Computed values

Formula; Symmetry; Case; Functional; Remark; Result; observed
ZnV2O6 (zinc metavanadate); C2; [100] axis strained uniaxially by -3%; DFT (PBEsol); doubtful; lattice constant c 6.764 Å; -
N (nitrogen); P6_3/mmc; -; HSE06+D3; doubtful: two programs disagree under rev-vdW-DF2; lattice constant c 7.426 Å; a = 4.04, c = 6.6 Å (hcp, 40 K)
IrTiY2Si2; P-4m2; -; DFT (r2SCAN); doubtful; lattice constant c 7.309 Å; -
ZrS (zirconium monosulfide); P4/nmm; [100] axis strained uniaxially by -1%; DFT (r2SCAN); -; "lattice constant c 5.571 Å; density 5.693 g/cm³; mean distance to the nearest neighbour 2.620 Å; shortest distance from Zr to its first shell of neighbours 2.620 Å; longest distance from Zr to its first shell of neighbours 2.877 Å; mean transverse strain 0.443 %"; unstrained ZrS (P4/nmm): a = 3.55, c = 6.31 Å (diffraction)
cinnabar (mercury sulfide); -; -; r2SCAN+D3(BJ); -; "lattice constant c 9.556 Å; density 7.997 g/cm³; mean distance to the nearest neighbour 2.388 Å"; a = 4.15, c = 9.5 Å (cinnabar), density 8.1 g/cm³ (alpha, 298 K)
Sn3Cu7Ni2; Imm2; -; DFT (r2SCAN); doubtful; lattice constant c 7.287 Å; -
GaZn2Ca3; P-3m1; (10-10)-plane biaxial strain: +0.5%; DFT (r2SCAN); -; "lattice constant c 12.75 Å; density 3.614 g/cm³; mean distance to the nearest neighbour 3.151 Å; shortest distance from Ca to its first shell of neighbours 3.145 Å; longest distance from Ca to its first shell of neighbours 3.230 Å; strain normal to the (10-10) plane -0.284 %"; -
skippenite (Bi2Se2Te); R-3m; +3% biaxial strain in the (11-20) plane; HSE06+D3; -; "lattice constant c 30.96 Å; density 7.210 g/cm³; mean distance to the nearest neighbour 2.928 Å; shortest distance from Bi to its first shell of neighbours 2.850 Å; longest distance from Bi to its first shell of neighbours 3.244 Å; strain normal to the (11-20) plane -1.234 %"; "unstrained Bi2Se2Te (tetradymite structure, R-3m): density 7.94 g/cm³ (from X-ray cell); unstrained Bi2Se2Te (tetradymite type, R-3m): a = 4.218, c = 29.24 Å"
ZrClI3; P6_3mc; -; HSE06+D3; doubtful: two programs disagree under rev-vdW-DF2; lattice constant c 7.103 Å; -
CoRuAcO6; P312; (10-10)-plane biaxial strain: -3%; DFT (r2SCAN); -; "lattice constant c 5.151 Å; density 7.025 g/cm³; mean distance to the nearest neighbour 1.936 Å; shortest distance from Ru to its first shell of neighbours 1.913 Å; longest distance from Ru to its first shell of neighbours 1.931 Å; strain normal to the (10-10) plane 2.911 %"; -
AlAuSc; P-62c; (10-10)-plane biaxial strain: +0.8%; DFT (PBEsol); doubtful: the k-mesh, or the interpolation on it, may be too coarse; "lattice constant c 7.496 Å; shortest distance from Sc to its first shell of neighbours 2.838 Å; longest distance from Sc to its first shell of neighbours 3.194 Å"; unstrained AlAuSc (P-62c): a = 7.229, c = 7.242 Å (single crystal, 295 K, single-crystal X-ray diffraction)
Au4Ni3; I4/mmm; -; DFT (PBEsol); doubtful; "lattice constant c 24.46 Å; longest distance from Au to its first shell of neighbours 2.962 Å"; -